[PBEsol] Ti2ZrMoC4 (R3m): bulk elastic modulus = 280 GPa
[PBEsol] NbMo8 (I4/mmm), neutral Nb antisite on the Mo site (next to 8 Mo), 27-atom cell, Nb-rich growth conditions: E_f = -0.36 eV
[HSE06] ordered Sn0.5Ge0.5 (P-4m2), Sb dopant on a Ge site (next to 2 Ge and 2 Sn), sublattice concentration 1/16: ΔE_sub = 0.25 eV
[r2SCAN] Au5Cu4 (I4/mmm), (001) surface, 7.3 Å film (remark: doubtful): density of electronic states g(E) within roughly 0.2 eV on either side of the Fermi level = 0.248 states/eV per atom
[PET-OMat-S (machine-learned potential)] MgCu2GeSe4 (I-42m): arithmetic mean of the Voigt and Reuss shear moduli = 23.29 GPa, polycrystalline Young's modulus (Hill) = 61.33 GPa, C11 = 76.27 GPa, C12 = 48.74 GPa, C13 = 45.07 GPa, C33 = 72.95 GPa
[LDA] V5Ga3 (Fmmm), neutral Ga monovacancy (10-fold site), 32-atom cell, V-rich growth conditions (remark: doubtful: it includes the strain energy of another functional's geometry): E_f = 3.60 eV
[LDA] ordered Rb0.5K1.5NaAs (P3m1), neutral Na monovacancy (site 2 of 2), 32-atom host supercell: total spin magnetic moment of the cell = 1 μB, maximum atom-resolved spin moment = 0.300 μB
[HSE06] In2S3 (R-3c): calculated maximum gap around the Fermi energy = 1.470 eV, calculated E_gap (HOMO-LUMO) = 1.470 eV [experiment: In2S3 (I41/amd): band gap = 2.12 eV (powder, optical characterisation)]
[HSE06] RaThN2 (P6_3/mmc), neutral Th monovacancy, 32-atom host supercell: calculated E_gap (HOMO-LUMO) = 0.000 eV, total spin magnetic moment of the cell = 4 μB, maximum atom-resolved spin moment = 0.427 μB
[r²SCAN+SOC] ScAgZn2 (Fm-3m), Hf dopant on a Sc site, sublattice concentration 1/8: density of electronic states g(E) within roughly 0.4 eV on either side of the Fermi level = 0.341 states/eV per atom
[PBEsol] Au3CuGa2 (Pmmn), (010) surface, 10.7 Å film: surface formation energy = 0.99 J/m^2
[rVV10] Ti2MnTe6 (C2/m), 2D sheet, 2L: cleaving energy = 0.47 J/m^2